DFT results

## triclinic AgBiFe2O6(O2) (space group P1, triclinic)
PBEsol+U results
remark: without LO-TO splitting
ω_max(Γ): 987 cm^-1

## orthorhombic ZnGeAsP (space group I2_12_12_1, orthorhombic)
r²SCAN results
mh* (Fröhlich model): 0.39 m₀
Fröhlich effective mass for electrons: 0.24 m₀

## triclinic C2H3KN8O2 (space group P-1, triclinic), free holes
HSE06+SOC results
remark: The holes are so heavy that they may hop rather than move in bands, which the calculation assumes
thermopower S with 1e+18 carriers/cm³ at 900 K: 767 uV/K
thermopower S with 1e+19 carriers/cm³ at 900 K: 568 uV/K
thermopower S with 1e+20 carriers/cm³ at 900 K: 369 uV/K
thermopower S with 1e+21 carriers/cm³ at 900 K: 167 uV/K

## monoclinic ordered Cd0.5Zn0.5Te (space group Cm, monoclinic), electrons in the conduction band
HSE06+SOC results
thermopower S with 1e+18 carriers/cm³ at 900 K: -361 uV/K
thermopower S with 1e+19 carriers/cm³ at 900 K: -178 uV/K
thermopower S with 1e+20 carriers/cm³ at 900 K: -74 uV/K

## monoclinic BaMo2TeO9 (space group P2_1, monoclinic), free holes
r²SCAN+SOC results
remark: The holes are so heavy that they may hop rather than move in bands, which the calculation assumes
thermopower S with 1e+18 carriers/cm³ at 900 K: 806 uV/K
thermopower S with 1e+19 carriers/cm³ at 900 K: 608 uV/K
thermopower S with 1e+20 carriers/cm³ at 900 K: 409 uV/K
thermopower S with 1e+21 carriers/cm³ at 900 K: 210 uV/K

## K2AlF5 (space group P4/mmm)
r²SCAN results
static dielectric constant ε0: 5

## CuPt-ordered In0.5Ga0.5P (space group R3m, rhombohedral)
r²SCAN results
fixed-lattice el-ph contribution to dE_g/dT at 300 K: -0.28 meV/K
zero-point vibrational correction to the bandgap without lattice expansion: -49 meV
vibrational correction to the static bandgap at 300 K without lattice expansion: -108 meV

## monoclinic AgAuTe (space group C2/m, monoclinic)
HSE06+SOC results
intrinsic charge-carrier density (ni, 300 K): 3.7e+20 cm^-3
intrinsic charge-carrier density (ni, 600 K): 3.9e+20 cm^-3
intrinsic charge-carrier density (ni, 900 K): 4.2e+20 cm^-3

## tetragonal Bi2PdO4 (space group P4/ncc, tetragonal), at 600 K
r²SCAN results
median MFP of heat-carrying phonons: 26 nm
median velocity of the phonons responsible for heat conduction: 1.6 km s⁻¹
τ_median of heat-conducting phonons: 13 ps

## orthorhombic V3CP (space group Cmcm, orthorhombic)
r²SCAN results
ρ(300 K): 53 micro-ohm cm

## monoclinic Cs2SiS3 (space group C2/m, monoclinic)
r²SCAN+rVV10 and r²SCAN results
strongest IR peak position: 491 cm^-1
intensity of the strongest IR band: 602 km/mol
sum of infrared (IR) band intensities: 1615 km/mol
highest LO frequency of the IR-active modes: 618 cm^-1

## tetragonal dipalladium silicide (space group I4/mmm, tetragonal)
r²SCAN results
ħω_p: 7.1 eV
root mean square electron velocity on the Fermi surface: 0.96 ×10⁶ m/s
total DOS at the Fermi level (both spins): 0.32 per eV per atom
electron-phonon interaction constant λel-ph: 0.27
transport e-ph coupling strength (λtr): 0.30
energy below which phonons contribute 50% of the transport coupling constant λtr: 13 meV
experiment: Pd2Si (P-62m): plasma energy = 2.8 eV (Drude fit to optical constants)